DFT results

Task: estimate the r2SCAN meta-GGA result for MgAu2GeS2Se2 (C2, no. 5).
Answer: lowest optical phonon frequency at Γ (imaginary shown as negative) 45.49 1/cm, ε∞ (isotropic average) 6.144 and polarization-averaged long-wavelength refractive index 2.479

Q: What does DFT (PBEsol) give for Cs2B2ZrO6 (R-3m, no. 166) (remark: doubtful: it relaxed to a cell whose proportions differ from the given one's by over 8%)?
A: The ΘD (elastic) is 353.3 K.

Q: What does DD-PBE0 give for Cs2K3NaH4F2 (C2) (+1.5% biaxial strain in the (001) plane)?
A: The theoretical Eg^dir is 6.180 eV.

Q: What does LAK give for Zr4AuCu (I422)?
A: The density of electronic states g(E) within roughly 0.2 eV on either side of the Fermi level is 1.209 states/eV per atom.

Q: What does DFT (PBEsol) give for Hf3ZrTi2Au3Cu3 (Cmm2, no. 35) (+2.4% uniaxial strain parallel to [001]) (remark: without LO-TO splitting)?
A: The highest optical phonon frequency at Γ is 251 1/cm.

Task: estimate the PET-MAD-S 1.6 (machine-learned potential) result for Ti3NbAl2 (P-3m1).
Answer: lowest optical phonon frequency at Γ (imaginary shown as negative) 140.5 1/cm

Task: estimate the DFT (PBEsol) result for ScInAuAl (Pmmm, no. 47).
Answer: K0 100 GPa

Q: What does r2SCAN meta-GGA give for MgZnSe2 (P-4m2, no. 115)?
A: The mass density is 4.207 g cm⁻³, the ⟨dNN⟩ is 2.493 Å, the average bond length from Zn to its 4 closest atoms is 2.473 Å and the average bond length from Mg to its 4 closest atoms is 2.555 Å.

Q: What does PET-OMAD-S+D3(BJ) (machine-learned potential) give for LiBa2AgP2 (P-6m2, no. 187)?
A: The C44 is 35.83 GPa, the Poisson's ratio (Voigt–Reuss–Hill average) is 0.231, the polycrystalline longitudinal sound velocity is 4.357 km s⁻¹, the transverse sound velocity vt of the polycrystalline aggregate is 2.578 km s⁻¹ and the ΘD (elastic) is 296.0 K.

Q: What does r2SCANh give for powellite (CaMoO4) (-0.5% (110) biaxial strain)?
A: The theoretical Eg is 4.80 eV.
Measurements on unstrained CaMoO4 (I41/a) find a band gap of 4.76 eV (single crystal, optical absorption edge).

Task: estimate the HSE06 hybrid DFT result for Fr2CuF5 (P4/mmm).
Answer: atomic volume 23.0 Å³ per atom

Task: estimate the MS-B86bl result for AlZr6Sn (P-6m2, no. 187) (at the lattice parameters of MgZr6Sn).
Answer: density of electronic states g(E) within roughly 0.2 eV on either side of the Fermi level 0.677 states/eV per atom

Q: What does DFT (PBEsol) give for tetragonal scheelite BiVO4 (I41/a) (+2% biaxial strain in the (001) plane)?
A: The static k value is 71.5.
As measured, unstrained BiVO4 (C2/c) has a static permittivity of 68 (ceramic, microwave frequency).

Task: estimate the GW (G₀W₀@r2SCAN) result for KSePS (Cc, no. 9) (at the lattice parameters of KSeAsS).
Answer: theoretical Eg 3.06 eV

Task: estimate the DFT-LDA result for Pt4NiPd3Si4 (I-42m).
Answer: density of electronic states g(E) within roughly 0.4 eV on either side of the Fermi level 0.186 states/eV per atom

Q: What does r2SCAN meta-GGA give for Cs2SnCl2I2 (I4/mmm)?
A: The atomic volume is 43.0 Å³ per atom.

Task: estimate the r2SCAN+rVV10 result for Zn2F3I (Cm, no. 8).
Answer: E_f -1.96 eV per atom

Q: What does MACE-MPA-0 (machine-learned potential) give for Fe3GaSn2 (P6/mmm, no. 191)?
A: The atomic volume is 17.0 Å³ per atom.

Q: What does OFR2 give for CaRu2C2 (Fddd, no. 70)?
A: The atomic volume is 13.4 Å³ per atom.

Task: estimate the DFT (PBEsol) result for CaAg2In (Fm-3m, no. 225).
Answer: density of electronic states g(E) within roughly 0.2 eV on either side of the Fermi level 0.433 states/eV per atom, mean Fermi speed 8.118 10⁵ m/s, arithmetic mean of the Voigt and Reuss shear moduli 20.77 GPa, E_VRH 56.33 GPa, C11 80.07 GPa and C12 57.66 GPa

Task: estimate the vdW-DF-C09 result for Sc4La (I4/m, no. 87).
Answer: E_f 0.07 eV per atom

Task: estimate the DFT (PBEsol) result for PbCd4Te2Se3 (Cm, no. 8).
Answer: static k value 12.6

Task: estimate the HSE06 hybrid DFT result for Nb2WMo (Cmm2, no. 35) (remark: doubtful: it includes the strain energy of another functional's geometry).
Answer: E_f -0.05 eV per atom

Task: estimate the DFT (PBEsol) result for BaSrMgMoO6 (F-43m, no. 216).
Answer: static k value 32.4